crystal & space group & system & method & remark & highest Γ-point phonon frequency [cm⁻¹] & experimental value \\
\hline
trigonal barium cadmium antimonide (BaCd2Sb2) & P-3m1, #164 & lattice parameters set to BaCd2As2 values & PET-OMAD-S (machine-learned potential) & without LO-TO splitting & 181 & - \\
trigonal barium cadmium phosphide (BaCd2P2) & P-3m1, #164 & (11-20)-plane biaxial strain: +1%, cell clamped out of plane & DFT (PBE) & without LO-TO splitting & 238 & unstrained BaCd2P2 (P-3m1): highest zone-centre phonon = 262 cm⁻¹ (powder, Raman) \\